KHoMo2O8 (Pbcn): calculated and measured properties

Volume. Experiment gives 15.24 Å³/atom (273 K, diffraction). Calculations give 15.38 Å³/atom with r²SCAN.